First-principles data

[isotropic Eliashberg theory in PBEsol] Y4MgAg3 (#229): isotropic Eliashberg Tc = 0.2 K
[isotropic Eliashberg theory in PBEsol] rock-salt YSe (Fm-3m): isotropic Eliashberg Tc = 3.9 K [lab value: superconducting temperature = 4 K (single crystal)]
[isotropic Eliashberg theory in PBEsol] B2 ruthenium monoaluminide: isotropic Eliashberg Tc = 0.1 K
[isotropic Eliashberg theory in PBEsol] Li2BaMg2Si2 (#166): isotropic Eliashberg Tc = 0.0 K
[isotropic Eliashberg theory in PBEsol] BaPdH2 (P4/mmm): isotropic Eliashberg Tc = 0.3 K
[isotropic Eliashberg theory in PBEsol] Ac2PdTl4In4 (P4/mmm): isotropic Eliashberg Tc = 0.5 K
[isotropic Eliashberg theory in r2SCAN] TlPb6S7 (#148): isotropic Eliashberg Tc = 6.3 K
[isotropic Eliashberg theory in PBEsol] LaLuMg2 (#225): isotropic Eliashberg Tc = 0.2 K
[isotropic Eliashberg theory in PBEsol] L12 Pd3Au: isotropic Eliashberg Tc = 0.0 K
[isotropic Eliashberg theory in PBEsol] LiLu2In (Fm-3m): isotropic Eliashberg Tc = 0.0 K
[isotropic Eliashberg theory in PBEsol] Li2RhAs (#216): isotropic Eliashberg Tc = 7.7 K
[isotropic Eliashberg theory in r2SCAN] TcRu2Si2 (#107): isotropic Eliashberg Tc = 5.0 K
[isotropic Eliashberg theory in PBEsol] SrPtSi3 (I4mm): isotropic Eliashberg Tc = 0.8 K
[isotropic Eliashberg theory in PBEsol] La2C2S (#12): isotropic Eliashberg Tc = 2.9 K
[isotropic Eliashberg theory in PBEsol] Zr6N (P-31m): isotropic Eliashberg Tc = 7.2 K
[isotropic Eliashberg theory in PBEsol] KNa (#194): isotropic Eliashberg Tc = 0.0 K
[isotropic Eliashberg theory in PBEsol] silver subfluoride (Ag2F) (P-3m1): isotropic Eliashberg Tc = 0.0 K [lab value: superconducting temperature = 0.066 K]
[isotropic Eliashberg theory in PBEsol] La4Ac (R-3m): isotropic Eliashberg Tc = 6.7 K
[isotropic Eliashberg theory in PBEsol] TlPb3Se4 (#221): isotropic Eliashberg Tc = 7.0 K
[isotropic Eliashberg theory in r2SCAN] ScZrTc4 (#186): isotropic Eliashberg Tc = 14.1 K
[isotropic Eliashberg theory in PBEsol] Li2CuSi (#216): isotropic Eliashberg Tc = 0.0 K
[isotropic Eliashberg theory in PBEsol] Hf2ZnH2 (#139): isotropic Eliashberg Tc = 0.0 K
[isotropic Eliashberg theory in PBEsol] NaAl2Si2 (#164): isotropic Eliashberg Tc = 0.6 K
[isotropic Eliashberg theory in PBEsol] ReTc3 (#194): isotropic Eliashberg Tc = 8.6 K
[isotropic Eliashberg theory in PBEsol] SrPd2Cd2 (#139): isotropic Eliashberg Tc = 0.0 K
[isotropic Eliashberg theory in PBEsol] Na2PtAg3 (#166): isotropic Eliashberg Tc = 0.0 K
[isotropic Eliashberg theory in PBEsol] In3Pb (#166): isotropic Eliashberg Tc = 4.3 K
[isotropic Eliashberg theory in PBEsol] AuPbBi (#216): isotropic Eliashberg Tc = 0.3 K
[isotropic Eliashberg theory in PBEsol] PtCuBe4 (R3m): isotropic Eliashberg Tc = 4.7 K
[isotropic Eliashberg theory in PBEsol] ZrOsP (P-62m): isotropic Eliashberg Tc = 18.1 K [lab value: superconducting temperature = 7.4 K (C22 (Fe2P type))]
[isotropic Eliashberg theory in PBEsol] AuCu3-type YbSn3: isotropic Eliashberg Tc = 0.0 K
[isotropic Eliashberg theory in PBEsol] Ra5Ba (#65): isotropic Eliashberg Tc = 0.0 K